Simulation summary

Within MACE-MPA-0+D3(BJ) (machine-learned potential), a sheet of Ga2TeSe (P3m1) (1 layer) is found to have a cleavage energy of 0.36 J/m2. Within WC, Sc4InN5 (1 1 0) (I4/mmm) (6.8 Å film) is found to have an ionization potential of 3.63 eV. AlBNP (11-20) (P3m1) (7.9 Å film) was studied in rev-vdW-DF2, where its ionization potential equals 5.48 eV. Within MACE-MPA-0 (machine-learned potential), GaScAl2O6 (R3) is found to have an elastic constant C44 of 90.23 GPa, a highest zone-centre vibration of the computed cell of 673.7 cm⁻¹, an energy of mixing from GaAl3O6 and GaSc3O6 in the R3 structure of 39.78 meV/atom, a Poisson's ratio (Hill average) of 0.287, a longitudinal speed of sound in a polycrystal of 8.565 km/s and a transverse speed of sound in a polycrystal of 4.678 km/s. Within PBEsol, orthorhombic SrCuO2 (0 0 1) (7.8 Å film) is found to have a calculated band gap of 0.58 eV. Experiment gives SrCuO2 (Cmcm) an optical gap of 1.42 eV (roughly, for light polarised along the Cu–O chains, at 300 K, by optical absorption and photoreflectance, on a single crystal). The (001) surface of Co3Al4 (C2/m) (9.0 Å film) was studied in PBEsol, where its surface energy equals 1.87 J/m2. Within MACE-MPA-0 (machine-learned potential), a neutral Sn vacancy in Si2GeSn (P3m1) (36-atom cell, from the pure elements) is found to have a formation energy of 1.98 eV. Within r2SCAN, Ti4SSe7 (Pm) is found to have a density of states within about 0.4 eV of the Fermi level of 0.259 states/eV per atom. MgZnSe2 (P3m1) was studied in r2SCAN, where its lattice constant a equals 4.103 Å and its lattice constant c equals 6.727 Å. cubic potassium antimonide (1 1 0) (11.9 Å film) was studied in PBE, where its calculated band gap equals 0.39 eV. Experiment gives K3Sb (cubic, Fm-3m) a band gap of 1.4 eV (p-type). The neutral point defect V(O) (site 1 of 2) in GeSiO4 (C2221) (24-atom cell, from the pure elements) was studied in PBE, where its formation energy equals 3.86 eV. GaAlO3 (0001) (R-3) (4.4 Å film) was studied in PBE, where its ionization potential equals 5.85 eV. Within HSE06@PBE, the (11-20) surface plane of KBrF6 (potassium hexafluorobromate) (R-3) (7.6 Å film) is found to have an ionization potential of 9.48 eV. Within r2SCAN, Y2O3 (Pccn) is found to have a lattice constant a of 3.933 Å, a lattice constant b of 12.24 Å, a lattice constant c of 6.113 Å, a density of 5.095 g/cm³, a mean distance to the nearest neighbour of 2.207 Å and a shortest distance between two atoms of 2.197 Å. Experiment gives Y2O3 (bcc, Ia-3) a density of 5.03 g/cm³. Within revPBE+D3(BJ), B3 aluminum phosphide (1 1 0) (15.5 Å film) is found to have an electron affinity of 4.48 eV. Within PET-MAD-S 1.6+D3(BJ) (machine-learned potential), Sb2S3 (antimony sulfide) (Pnma) is found to have a formation energy of -0.39 eV/atom. In the lab, it shows a formation enthalpy of -36 kcal/mol (298 K).